Simulation summary

hybrid DFT (HSE06) gives CdPb2Br6 (space group R-3m, #166) a theoretical smallest direct gap of 3.327 eV and a hole mass (harmonic mean over directions) of 1.232 m_e.
DFT (PBEsol) predicts that Ti2Si3 (space group P-4c2, #116) has a formation energy of -0.27 eV per atom.
DFT (r2SCAN) gives LaAgF4 (space group P4/mmm, #123) a theoretical smallest direct gap of 3.192 eV.
MS2 predicts that PbCdTe2 (space group R3m, #160) has a hole mass (harmonic mean over directions) of 0.477 m_e.
PET-OMat-S (machine-learned potential) gives FePt2Ag (space group P4/mmm, #123) a shear modulus (Hill average) of 58.72 GPa, a Young's modulus (Hill average) of 156.0 GPa, an elastic constant C11 of 246.7 GPa, an elastic constant C12 of 73.31 GPa, an elastic constant C13 of 127.2 GPa and an elastic constant C33 of 214.8 GPa.
hybrid DFT (HSE06) predicts that Hg3WN4 (space group I-42m, #121) (uniaxial strain ∥ [001]: +2%) has a theoretical band gap of 0.75 eV.
PET-MAD-S 1.6 (machine-learned potential) gives Ru4AuGa5 (space group P4/mmm, #123) a lowest optical phonon at the zone centre (negative if imaginary) of 40.80 cm⁻¹.
WC predicts that Ba2CaB6O12 (space group R-3, #148) has an electron effective mass of 0.55 electron masses.
DFT (r2SCAN) predicts that Mg2GaAl3O8 (space group R3m, #160) has an electron effective mass of 0.37 electron masses.
rev-vdW-DF2 gives Mn2CrSe4 (space group P-42m, #111) (remark: doubtful) a theoretical band gap of 0.00 eV.
DFT (PBEsol) predicts that CrO (space group P4_2/mmc, #131) (ε_biax = -2.4% in the (001) plane, all other strains zero) (remark: doubtful: the gap is so narrow that the bands may be inverted) has a hole mass (harmonic mean over directions) of 5.797 m_e.
DFT (PBEsol) predicts that a sheet of HfSSe has a theoretical smallest direct gap of 1.187 eV.
SevenNet-0 (machine-learned potential) gives NaCuHgSnTe4 (space group I-4) (remark: without LO-TO splitting) a highest zone-center phonon of 158 cm⁻¹.
HISS predicts that IrTaO4 (space group P2/c, #13) has a theoretical band gap of 2.76 eV.
rSCAN predicts that MnAu2Ga (space group Fm-3m, #225) (in the unit cell of MnRh2Ga) has a magnetic moment of 0.96 μB per atom.
DFT (r2SCAN) gives HfSb2 (space group Pnma, #62) a volume of 23.8 Å³ per atom. Experimentally, HfSb2 (Pnnm) has a volume of 24.00 Å³/atom (diffraction).
DFT (PBEsol) predicts that Ba6Au3Sb2As (space group C2/c, #15) has a formation energy of -0.94 eV per atom.
DFT (r2SCAN) predicts that Zr3Co2Cu (space group P4/mmm, #123) has a density of 7.739 g/cm³, a mean distance to the nearest neighbour of 2.753 Å, a lattice constant a of 3.197 Å, a lattice constant c of 9.556 Å and a mean distance from the Co site to its 8 nearest neighbours of 2.742 Å.
r2SCAN+rVV10 predicts that Y3Ni4Si4 (space group Immm, #71) has a density of states within about 0.4 eV of the Fermi level of 0.547 states/eV per atom.
rVV10 gives C20H8S2 (space group P2_1/c, #14) (remark: doubtful) a hole mass (harmonic mean over directions) of 2.903 m_e.
DFT (PBEsol) predicts that TaZn3 (space group I4/mmm, #139) has a volume of 14.7 Å³ per atom.
DFT (r2SCAN) predicts that WRu6Ti5 (space group Cmmm) (on the lattice of WRu6Al5) has a mean distance to the nearest neighbour of 2.591 Å and a mean distance from the Ti site to its 8 nearest neighbours of 2.598 Å.
PBEsol+D3(BJ) predicts that NaSbS2 (space group P4/mmm) (remark: doubtful: it includes the strain energy of another functional's geometry) has an energy relative to the C2/m structure of 48.00 meV/atom.
SevenNet-l3i5 (machine-learned potential) predicts that Ni3Fe2Co3 (space group Pm, #6) has a formation energy of -0.01 eV per atom.